| Crystal | Space group | Case | measured | Theory | Calculated energy band gap [eV] |
|---|---|---|---|---|---|
| RbNiO6I | P312 | at 6 GPa | - | DD-RSH-CAM | 4.85 |
| KSrSiO3F | P-6m2 | at the lattice parameters of KSrCO3F | - | B3LYP | 4.81 |
| Xe | P63/mmc | - | Xe (Fm-3m): band gap = 9.29 eV | rVV10 | 5.73 |
| PbPdBN | P4/nmm | - | - | DFT-HSE06 | 0.00 |
| MnFeRhGe | F-43m | under biaxial strain of -1.6% in the (111) plane | - | DFT-HSE06 | 0.00 |
| C10H10Br2N2 | P-1 | at 4 GPa | - | rVV10 | 0.75 |
| YZn2Al | P63/mmc | - | - | MS-PBEl | 0.00 |
| C5H8F4N2O | C2/c | +1.5% biaxial strain in the (001) plane | - | r2SCAN+D3(BJ) | 4.87 |
| Ti3MoAl2 | P4/mmm | - | - | revTPSS | 0.00 |
| CsKGe2H6 | Pm | on the lattice of RbKGe2H6 | - | DFT-HSE06 | 3.03 |
| Cu3Al5 | Pmmm | - | - | DFT-PBEsol | 0.00 |
| CSe2 | Pa-3 | at 1.5 GPa | - | HSEsol | 2.80 |
| chalcopyrite ZnSiAs2 | I-42d | -3.6% biaxial strain in the (110) plane, other dimensions held | unstrained ZnSiAs2 (chalcopyrite, I-42d): band gap = 1.74 eV (300 K) | GW (G0W0@HSE06) | 1.50 |
| C3H3BrN2Se3 | P21/m | - | - | LC-ωPBE | 6.97 |
| chalcopyrite CuAlS2 | - | - | band gap = 3.49 eV (chalcopyrite, 300 K, direct, electroreflectance) | revM06 | 4.95 |
| LaNiSi | I41md | - | band gap = 0 eV (a metal, no gap) | DFT-HSE06 | 0.00 |
| Ga6TeSe2S3 | P3m1 | - | - | SCAN0 | 1.65 |
| Sn2TeSe6 | P-31m | - | - | HSE06+D3(BJ) | 0.79 |
| Ni7Pt | P4/mmm | - | - | PBEsol+DMFT | 0.00 |
| Li2O | Pnma | - | Li2O (Fm-3m): band gap = 8.0 eV | DFT-HSE06 | 7.54 |
| YBi2Cu3O6 | C2/m | - | - | MN12-SX | 2.84 |
| V2ZrTaW4Si4 | Amm2 | - | - | DFT-PBEsol | 0.00 |
| TaCo5 | P-62m | - | - | DFT-r2SCAN | 0.00 |
| Ca2CuO3 | Immm | at 20 GPa | Ca2CuO3 (Immm) at ambient pressure: band gap = 1.7 eV (electron spectroscopy) | DFT-HSE06 | 0.00 |